* LiIrSe2 (lithium iridium selenide) [Pnma]: r²SCAN calculated band gap 0.7 eV
* NaLu2Os [Fm-3m], (100) surface, another cut: r2SCAN+rVV10 surface energy 1.3 J/m2
* rock-salt thorium nitride(1 0 0) surface [Fm-3m]: r²SCAN work function 2.2 eV [measured: ThN (Fm-3m): work function 3.1 eV]
* NaAs4O6Br [P6/mmm]: r2SCAN+rVV10 volume 17 Å³/atom [measured: NaAs4O6Br (Pnma): volume 16.65 Å³/atom (diffraction)]
* β-As2Te3 [R-3m]: r²SCAN formation energy 0.0 eV/atom [measured: As2Te3 (C2/m): formation enthalpy -9 kcal/mol (298 K)]
* Hf3Nb2B6 [Cmmm]: r²SCAN volume 12 Å³/atom
* BaNb2O3(PO4)2 [R32]: r²SCAN volume 14 Å³/atom
* Na2NiO2 (sodium nickel oxide) [Immm]: r²SCAN calculated least direct gap 1.73 eV